First-principles data

compound  space group  case  method  volume [Å³/atom]  experiment
LiCa₇Si₈Te₈O₄₈  P1  -  r2SCANh  11.7  -
Rb2CaCl4  I4/mmm  -  r2SCAN+rVV10  32.6  -
Ca₄TiSn₃Si₄O₂₀  P1̄  -  r2SCAN+rVV10  11.9  -
Ga₃Nb₁₂SbO₃₆  Cm  -  r2SCANh  12.4  -
MgZnGe  Pnma  -  r2SCAN+rVV10  17.4  -
Hf₃Tc₂Pd intermetallic  P4/mmm  -  PBEsol  17.1  -
molybdenum nitride Mo₂N  P6₃/mmc  -  r2SCAN  12.0  Mo2N (I41/amd): volume 11.76 Å³/atom (diffraction)
elpasolite Cs₂NaGdCl₆  -  -  r2SCAN  31.5  -
calcium palladium antimonide Ca₅Pd₂Sb  I4/mcm  -  r2SCAN  27.8  -
copper arsenide Cu₃As  Pm3̄m  -  r2SCAN  12.7  Cu3As (P-3c1): volume 13.48 Å³/atom (diffraction)
Hf₃₆Ni intermetallic  P3̄m1  non-spin-polarized  r2SCAN  22.2  -
potassium copper zirconium sulfide KCuZrS₃  Cmcm  -  r2SCAN  21.6  -